Computed values

We ran hybrid DFT (HSE06) on Sc2GeO5 in Pnnm and found that its calculated minimum direct energy gap is 6.06 eV, its density is 3.52 g/cm³ and its decomposition energy ΔEd (compound minus competing phases) is 27 meV/atom. When HgCd(SH)SCl in P21/m is calculated with HSE06+D3, the calculated minimum direct energy gap is 2.23 eV, the calculated electronic band gap Eg with SOC included is 2.22 eV, the density is 5.10 g/cm³ and the decomposition energy ΔEd (compound minus competing phases) is 46 meV/atom. We ran hybrid DFT (HSE06) on Zn14InGa3O20 in P2/m and found that its calculated minimum direct energy gap is 2.70 eV. When Sr2ZnO3 in C2/c is calculated with hybrid DFT (HSE06), the calculated minimum direct energy gap is 4.16 eV and the calculated electronic band gap Eg with SOC included is 4.16 eV. When BeZrN2 in P3m1 is calculated with r2SCANh, the calculated minimum direct energy gap is 3.59 eV, the calculated electronic band gap Eg with SOC included is 2.97 eV, the density is 5.03 g/cm³ and the decomposition energy ΔEd (compound minus competing phases) is 196 meV/atom. When SiC in Pmc21 is calculated with hybrid DFT (HSE06), the calculated minimum direct energy gap is 3.22 eV. In the lab, SiC (cubic, F-43m) shows a smallest direct gap of 6.0 eV (300 K). When MgNb2O5 in Cmcm is calculated with DFT (r2SCAN), the calculated minimum direct energy gap is 0.44 eV. We ran r2SCAN+rVV10 on NaAlTe2 in Fdd2 and found that its calculated minimum direct energy gap is 2.71 eV. When AgCu2AsS4 in I-42m is calculated with hybrid DFT (HSE06), the calculated minimum direct energy gap is 1.46 eV, the calculated electronic band gap Eg with SOC included is 1.45 eV, the density is 4.60 g/cm³ and the decomposition energy ΔEd (compound minus competing phases) is 0 meV/atom. When TiSn2O4 in P42/mbc is calculated with hybrid DFT (HSE06), the calculated minimum direct energy gap is 1.95 eV and the calculated electronic band gap Eg with SOC included is 1.91 eV. In the lab, it shows a band gap of 1.5 eV (powder, surface photovoltage spectroscopy). We ran hybrid DFT (HSE06) on Cu2WTe4 in I-42m and found that its calculated minimum direct energy gap is 1.23 eV. We ran hybrid DFT (HSE06) on NaBa4SiS4 in I-4 and found that its calculated minimum direct energy gap is 3.07 eV and its calculated electronic band gap Eg with SOC included is 3.05 eV. We ran hybrid DFT (HSE06) on TlTaO4 in P2/c and found that its calculated minimum direct energy gap is 4.01 eV, its density is 9.75 g/cm³ and its decomposition energy ΔEd (compound minus competing phases) is -21 meV/atom. We ran hybrid DFT (HSE06) on BaUO4 in Pbcm and found that its calculated minimum direct energy gap is 4.04 eV. We ran hybrid DFT (HSE06) on Bi3Sb2Br15 in Cmc21 and found that its calculated minimum direct energy gap is 2.95 eV and its calculated electronic band gap Eg with SOC included is 2.32 eV. When CaZn(CO3)2 in P-4n2 is calculated with hybrid DFT (HSE06), the calculated minimum direct energy gap is 5.79 eV. When Na2MgSiO4 in Pc is calculated with hybrid DFT (HSE06), the calculated minimum direct energy gap is 5.69 eV, the density is 2.66 g/cm³ and the decomposition energy ΔEd (compound minus competing phases) is -17 meV/atom. We ran HSE06+D3 on SrCa2Sn3Te6 in P-3m1 and found that its calculated minimum direct energy gap is 1.47 eV, its calculated electronic band gap Eg with SOC included is 1.28 eV, its density is 5.64 g/cm³ and its decomposition energy ΔEd (compound minus competing phases) is 60 meV/atom. When α-LiAlO2 is calculated with hybrid DFT (HSE06), the calculated minimum direct energy gap is 8.58 eV, the density is 3.43 g/cm³ and the decomposition energy ΔEd (compound minus competing phases) is -81 meV/atom. Experimentally, LiAlO2 (R-3m) has a density of 3.401 g/cm³ (α). When Cs3SnF5 in Ibam is calculated with hybrid DFT (HSE06), the calculated minimum direct energy gap is 3.05 eV and the calculated electronic band gap Eg with SOC included is 3.05 eV. We ran hybrid DFT (HSE06) on Ce8BiTh3O24 in P3m1 and found that its calculated minimum direct energy gap is 1.73 eV. We ran hybrid DFT (HSE06) on Na3SiTe3 in P21/c and found that its calculated minimum direct energy gap is 2.74 eV and its calculated electronic band gap Eg with SOC included is 2.64 eV. We ran hybrid DFT (HSE06) on Th2CdZnAs2N2 in P2/m and found that its calculated minimum direct energy gap is 1.39 eV and its calculated electronic band gap Eg with SOC included is 1.13 eV. When Bi4O7 in P-1 is calculated with hybrid DFT (HSE06), the calculated minimum direct energy gap is 2.32 eV and the calculated electronic band gap Eg with SOC included is 2.14 eV. Experiment gives it a band gap of 1.89 eV (optical gap quoted from earlier work).